Computed values

Crystal	Space group	System	Functional	Remark	Result	observed
HfMnIrGe	F-43m	-	r2SCAN	-	volume 14.6 Å³/atom	-
ZrIrSi	P-62m	-	MACE-MPA-0 (machine-learned potential)	-	formation energy -1.06 eV/atom	-
SrAg6Sn2	P4/mmm	-	HSE06	-	formation energy -0.18 eV/atom	-
C10H9BrClNO2	P21	-	r²SCAN+rVV10+SOC	-	volume 10.3 Å³/atom	volume = 10.69 Å³/atom (110 K, diffraction)
SrGeTe2	P4/mmm	on the lattice of CaGeTe2	r2SCAN	-	mean distance to the nearest neighbour 3.103 Å; mean distance from the Sr site to its 6 nearest neighbours 3.104 Å	-
potassium peroxide (KO)	Cmce	+1.5% strain applied along the [100] axis	B1WC	-	calculated band gap 3.81 eV	-
Bi2SbGaS6	R3m	at 1.5 gigapascals	HSE06+D3(BJ)	-	volume 21.8 Å³/atom	-
Ga2SeS	P21/m	-	r²SCANh	-	calculated band gap 2.24 eV	-
neptunium triiodide (NpI3)	P63/m	-	HSE06	not the ground state	calculated band gap 2.89 eV	-
CoPd2Zn	P4mm	under biaxial strain of +1.5% in the (001) plane	LDA	-	orbital moment of the most magnetic element 0.090 μB; energy relative to the unstrained cell 1.951 meV/atom; mean in-plane stress, positive in tension 1.543 GPa	-
RuCo2PdNi4	P-4m2	-	PBEsol	-	net magnetic moment 0.62 μB/atom	-
Pb2SiGe2	Cm	-1% strain applied along the [100] axis	r2SCAN	-	volume 28.6 Å³/atom	-
Mg4ZnS5	R3m	constrained to the Mg4ZnSe5 lattice	PBEsol	-	calculated band gap 2.05 eV	-
cyclohexasulfur (sulfur)	-	under biaxial strain of -2.25% in the (11-20) plane	r²SCAN+D3(BJ)	-	volume 22.3 Å³/atom	unstrained S (R-3): volume = 23.56 Å³/atom (183 K, diffraction)
VClBr3	Pmn21	at 2 gigapascals	OFR2	-	density of states within about 0.2 eV of the Fermi level 0.831 states/eV per atom; spin polarisation near the Fermi level 100 %; largest spin moment on one atom 1.042 μB	-
Heusler MnCo2Sn	-	under biaxial strain of +0.5% in the (111) plane	PBEsol	-	density of states within about 0.2 eV of the Fermi level 0.335 states/eV per atom; mean Fermi velocity 5.252 10⁵ m/s; spin polarisation near the Fermi level 80.58 %; largest spin moment on one atom 3.153 μB; energy relative to the unstrained cell 0.798 meV/atom; mean in-plane stress, positive in tension 1.949 GPa	unstrained MnCo2Sn (L2_1, Fm-3m): ordered moment = 4 μB (for Mn)